crystal  space group  case  method  remark  volume [Å^3/atom]  experiment
TaRuFe2  P4/mmm  -  MS1  -  13.2  -
NbTe2  P-6m2  -3% uniaxial strain along [1-100]  rVV10  -  27.4  unstrained NbTe2 (C2/m): volume 26.20 Å³/atom (diffraction)
trigonal Mo2Re2S5Te3  P3m1, #156  -  HSE06+D3(BJ)  -  18.7  -
hexagonal Hf3S  P6322, #182  -  PBEsol  -  20.2  -
tetragonal BaCdPt  P4/nmm, #129  -  r2SCAN  -  27.4  -
rhombohedral TlIn4I5  R-3m, #166  -  PET-OMat-S (machine-learned potential)  -  44.0  -
CrMnO2F2  Cmmm  -  r²SCAN+rVV10  -  10.5  -
tetragonal Cd3Hg2S3Te2  I-4m2, #119  uniaxial strain ε = +1.2% along [001]  SevenNet-0 (machine-learned potential)  -  30.3  -
trigonal AuAgIn2  P3m1, #156  at a pressure of 3 GPa  r2SCAN  -  20.4  -
tetragonal FePd6Sb  P4/mmm, #123  (001) in-plane biaxial strain of +1.5%  PBEsol  -  15.2  -
SrCd2YTe4  P2/m  -  PBEsol  -  30.6  -
MoMn3S4  P-43m  -  r2SCAN  doubtful  21.9  -
hexagonal NpCl3  P63/m, #176  uniaxial strain ε = +1.5% along [0001]  AM05+U  -  25.6  unstrained NpCl3 (P63/m): volume 25.36 Å³/atom (diffraction)
tetragonal HfTi3N2  P4mm, #99  uniaxial strain ε = +2.25% along [001]  PBEsol  -  12.9  -
monoclinic Na4K2I5Cl  C2/m, #12  -  r2SCAN  -  35.1  -
trigonal SrMnTeO6  P312, #149  -  HSE06  -  13.4  -
monoclinic In4Pd6SnPb  C2/m, #12  (100) in-plane biaxial strain of +1%  PBEsol  -  17.9  -
orthorhombic CuS2F  C2221, #20  -  SevenNet-0 (machine-learned potential)  -  15.4  -
tetragonal HfTaCoSi2  I-4m2, #119  -  r2SCAN  doubtful  15.6  -
HfPdAu6  C2/m  C2/m order with 50% unlike pairs  r2SCAN  -  17.4  -
tetragonal YNiSi  I41md, #109  -  HISS  -  17.9  -
orthorhombic Sn6SiGe3  Imm2, #44  at a pressure of 2 GPa  GFN1-xTB (tight binding)  -  28.3  -
Nb2Al  I4/mmm  -  PET-OMat-S (machine-learned potential)  -  17.7  -
HfZrIr6B  F-43m  +1.5% biaxial strain in the (001) plane  PBEsol  -  14.6  -
orthorhombic HfTi2N  Cmc21, #36  -  PBEsol  -  14.5  -
tetragonal Zn3P2  -  at a pressure of 15 GPa  PBEsol  -  15.3  Zn3P2 (P42/nmc) at ambient pressure: volume 18.59 Å³/atom (diffraction)
monoclinic TlInCl6  C2, #5  (001) in-plane biaxial strain of -3.6%  PET-OMat-S+D3(BJ) (machine-learned potential)  -  26.1  -
MgZnSn2P4O16  C2/m  -1.5% biaxial strain in the (001) plane  r2SCAN  -  11.2  -
monoclinic InGa4As5  Cm, #8  -  PBEsol  -  23.7  -
Cu3Se2  R32  at 12 GPa  PBEsol  -  14.5  Cu3Se2 (P-421m) at ambient pressure: volume 17.54 Å³/atom (diffraction)
trigonal W2V2SSe7  P3m1, #156  -  r²SCAN+D3(BJ)  -  20.1  -
monoclinic C5H5BO4  P21/c, #14  (001) in-plane biaxial strain of -2.4%  HSE06+D3(BJ)  -  9.6  unstrained C5H5BO4 (P21/c): volume 10.04 Å³/atom (100 K, diffraction)